DFT results

O'3-NaNiO2 (C2/m); r²SCAN+D3; lattice constant a 5.305 Å; lattice constant b 2.815 Å; lattice constant c 5.516 Å; cell angle β 110.76 degrees [observed: a = 5.321, b = 2.844, c = 5.582 Å (powder diffraction, on the paper's own axes)]
Bi4 Pb7 Se13 (C2/m, monoclinic), on the r2SCAN+rVV10 structure; DD-RSH-CAM (remark: without spin–orbit coupling, which may invert its bands); computed band gap 0.85 eV [observed: band gap 0.29 eV (monoclinic)]
Sr2PbO4-type Cd2SnO4, on the r2SCAN structure; CAM-B3LYP; computed band gap 5.02 eV
beta-Ga2O3 (C2/m, monoclinic); r²SCAN0; static permittivity 10.2 [observed: static permittivity 10 (approximate)]
Pr1 Pt2 (Fd-3m, cubic); r²SCAN; energy of formation -1.12 eV per atom
Co1 Nb2 O6 (Pbcn, orthorhombic); HSE06+D3 (remark: D3 may have made this false); computed band gap 3.74 eV
B1 CsH; PET-OMATPES (a learned potential that was trained on r²SCAN), at its own relaxed structure and not DFT's; volume 32.7 Å³ per atom [observed: volume 32.40 Å³/atom (diffraction)]
Nb5Si3 (I4/mcm); optB86b-vdW; lattice constant a 6.581 Å; lattice constant c 11.872 Å [observed: a = 10.04, c = 5.081 Å (β, W5Si3 type)]
orthorhombic PdS2 (Pbca, orthorhombic); rVV10; energy of formation -0.30 eV per atom [observed: formation enthalpy -81.2 kJ/mol (298 K)]
argyrodite-type Ag7AsS6; r²SCAN; energy of formation -0.15 eV per atom [observed: formation enthalpy -201 kJ/mol (by electromotive force measurements)]
hexagonal perovskite Ba5Nb4O15, on the r2SCAN structure; LC-ωPBE; computed least direct gap 9.53 eV [observed: smallest direct gap 3.9 eV (powder, diffuse reflectance)]
alpha-WB; BEEF-vdW; bulk modulus 343 GPa [observed: bulk modulus 381 GPa (powder, radial X-ray diffraction in a diamond anvil cell to 36 GPa)]
cubic UN; DFT-LDA; lattice constant a 4.786 Å [observed: a = 4.89 Å (rocksalt, 300 K)]
Bi1 Gd1 Pd1 (F-43m, cubic); vdW-DF2; computed band gap 0.00 eV [observed: band gap 0.07 eV (polycrystal, thermal activation of resistivity above room temperature)]
B2 C1 Ni2 Y1 (I4/mmm, tetragonal); r²SCANh; bulk modulus 198 GPa [observed: bulk modulus 180 GPa (body-centred tetragonal borocarbide, single crystal, resonant ultrasound spectroscopy)]
alpha-BiB3O6; GGA-PBEsol; volume 11.7 Å³ per atom [observed: volume 11.13 Å³/atom (diffraction)]
Y3Ga5O12 garnet; revPBE+D3 (remark: of the electrons alone, at long wavelengths); refractive index 2.03; birefringence 0.000 [observed: refractive index 1.91 (garnet, at 1060 nm)]
Bi2 I4 O13 (P2_12_12_1, orthorhombic); GGA-PBE; lattice constant a 5.926 Å; lattice constant b 12.528 Å [observed: a = 5.683, b = 12.394, c = 16.849 Å (163 K, diffraction, on the paper's own axes)]
pyrite-type OsTe2; SCAN; computed band gap 0.00 eV
frohbergite (FeTe2), on the r2SCAN structure; B3LYP; computed band gap 1.51 eV [observed: band gap 0.92 eV (thermal gap)]
Fe2 O9 Se3 (P6_3/m, hexagonal); r²SCANh; lattice constant a 7.918 Å; lattice constant c 7.340 Å [observed: a = 7.872, c = 7.326 Å (293 K, diffraction)]
Cd2 Eu1 P2 (P-3m1, trigonal); r²SCAN; energy of formation -0.76 eV per atom
monoclinic CrS; GGA-PBEsol; spin moment of Cr 1.85 μB [observed: ordered moment 3.4 μB (for Cr, 77 K)]
zinc-blende ZnSe; PET-OMat, harmonic, on a structure that the potential relaxed and DFT didn't; TO phonon at Γ 195 cm⁻¹ [observed: zone-centre TO phonon 6.12 THz, or 204 cm⁻¹ (zincblende)]
Li1 N1 O3 (R-3c, rhombohedral), on the r2SCAN structure; RPA; cohesive energy 3.67 eV per atom
Ni2P (P-62m); PBE+D3; net moment 0.00 μB per atom
MnGeP2 chalcopyrite; OFR2; spin moment of Mn 3.56 μB
ilmenite CoTiO3, on the r2SCAN+U structure; PBE0; computed band gap 4.45 eV [observed: band gap 2.25 eV]
rock-salt LiBr; r²SCANh; lattice constant a 5.481 Å [observed: a = 5.49 Å (NaCl structure, x-ray diffraction)]
rock-salt AgBr (Fm-3m, cubic), on the r2SCAN structure; r²SCAN with independent particles and G0W0's gap, where absorption reaches 1 per μm (remark: by direct transitions alone, 1.82 eV above the indirect gap); computed optical gap 4.10 eV [observed: band gap 2.68 eV (4.2 K, analysis of the indirect optical absorption edge)]
Au1 La1 (Pnma, orthorhombic); HSE06, corrected for spin-orbit coupling; energy of formation -0.87 eV per atom
Ag1 I2 O8 V1 (Pccn, orthorhombic), on the r2SCAN structure; r²SCANh; computed least direct gap 2.31 eV